compound; symmetry; system; functional; remark; result; experimental value
rhombohedral barium metatitanate; R3m; ε_[0001] = -1%, uniaxial; PET-MAD-S 1.6 (machine-learned potential); -; average volume per atom 12.9 Å³ per atom; unstrained BaTiO3 (R3m): volume 12.83 Å³/atom (diffraction)
tetragonal lead bismuth niobium oxide Pb2BiNbO6; P4/mmm; under an applied pressure of 2 GPa; r²SCAN; -; average volume per atom 15.0 Å³ per atom; -
cubic Na-Bi compound NaBi3; Pm-3m; -; r²SCAN; -; incompressibility 44 GPa; -
monoclinic ordered Hf0.5Zr0.5Cl4; P2; under biaxial strain of -0.75% in the (001) plane; PBE+D3(BJ); -; average volume per atom 27.1 Å³ per atom; -
orthorhombic TiSiO4 (titanium orthosilicate); Pmma; under biaxial strain of +0.75% in the (001) plane; rigid-ion Morse (force field); -; average volume per atom 20.1 Å³ per atom; -
monoclinic Al2AsN; Cm; -; PET-OMAD-S (machine-learned potential); -; E_f -0.77 eV atom⁻¹; -
monoclinic ruthenium palladium silicide RuPdSi2; P21; lattice fixed to that of CoPdSi2; HSE06; doubtful: the step to a band edge, which was taken from another method's bands, may not hold here; computed E_g 0.00 eV; -
tetragonal Ba-Hf-Al compound Ba3Hf3Al2; P-4m2; under an applied pressure of 3 GPa; PBEsol; -; ΔV/V -6.832 %; -
trigonal barium strontium titanium oxide Ba2SrTi3O9; P3m1; -; r²SCAN; -; m_h* (harmonic average over directions) 1.415 m_0; -
rhombohedral MgZrO3 (magnesium zirconium trioxide); R3c; -; PBEsol; -; E_f -3.17 eV atom⁻¹; -
WCo2Ni2Si7; R3m; +1% biaxial strain in the (0001) plane; GFN1-xTB (tight binding); doubtful: it relaxed to a cell whose proportions differ from the given one's by over 8%; average volume per atom 15.7 Å³ per atom; -
MnPS3; C2/m; +1.5% uniaxial strain along [010]; rev-vdW-DF2; -; average volume per atom 20.1 Å³ per atom; -
TaPtSi2; P4/mmm; -; PBE; -; average volume per atom 14.9 Å³ per atom; -
tetragonal lead hafnium titanium oxide Pb2HfTiO6; I4/m; under biaxial strain of -0.8% in the (001) plane; PET-MAD-S 1.6+D3(BJ) (machine-learned potential); -; average volume per atom 12.8 Å³ per atom; -
TaVC2; P4/mmm; on the lattice of TaNbC2; PBE; -; "C13 94.18 GPa; C33 418.2 GPa; C44 155.4 GPa"; -
orthorhombic europium titanium germanide EuTiGe2; Cmmm; -; PBE+U; -; E_f -0.45 eV atom⁻¹; -
orthorhombic BCCoCu; Amm2; -; LDA; -; E_f 0.31 eV atom⁻¹; -
hexagonal calcium iron nitride Ca3FeN3; P63/m; under biaxial strain of +0.5% in the (0001) plane; PBEsol; -; lattice strain Δd/d_0 of the (0001) planes -0.237 %; -
monoclinic GeO6Ti2; C2; -; PBE; doubtful; electron effective mass m* 1.77 m_0; -
orthorhombic ordered In0.25Sc0.75N; Pmmn; -; SevenNet-l3i5 (machine-learned potential); -; average volume per atom 14.0 Å³ per atom; -
Nb2InC MAX phase; P63/mmc; -; optB88-vdW; -; average DOS within approximately ±0.2 eV of the Fermi level 0.447 states/eV per atom; -
orthorhombic platinum palladium germanide Pt2PdGe2; Amm2; under an applied pressure of 2.5 GPa; PBEsol; -; average volume per atom 15.8 Å³ per atom; -
hexagonal yttrium scandium aluminum oxide Y2ScAlO6; P-6m2; under an applied pressure of 9 GPa; AM05; -; electron effective mass m* 0.85 m_0; -
cubic Pd-Cu-Ni-Sn compound PdCuNiSn; F-43m; under an applied pressure of 2.5 GPa; PET-OMAD-S (machine-learned potential); -; average volume per atom 13.9 Å³ per atom; -
NbS2 (niobium(IV) sulfide); -; freestanding sheet, lattice fixed to that of NbSe2; PBEsol; -; WF 6.23 eV; -
monoclinic O3S3Sc4; P2/m; -; r2SCAN+D3(BJ); -; computed E_g 0.39 eV; -
monoclinic HfO8Si3; P2/m; -; rev-vdW-DF2; -; m_h* (harmonic average over directions) 1.616 m_0; -
tetragonal Co-Ru-Pt-Cu compound Co2RuPtCu4; P4mm; -; SevenNet-0 (machine-learned potential); -; incompressibility 168 GPa; -
monoclinic copper cadmium zinc oxide CuCd2ZnO4; Pm; -; PBE; -; computed E_g 0.00 eV; -
briartite (Cu2FeGeS4); -; -; PBEsol; -; average volume per atom 17.8 Å³ per atom; volume 18.63 Å³/atom (diffraction)
monoclinic indium copper oxide InCu7O4; P2/m; -; PBE; doubtful: the gap is so narrow that the bands may be inverted; electron effective mass m* 0.20 m_0; -
ZnSnN2; R3m; +1% biaxial strain in the (0001) plane; r2SCAN+rVV10; -; "elastic strain energy 2.736 meV/atom; mean in-plane stress (negative in compression) 3.229 GPa"; -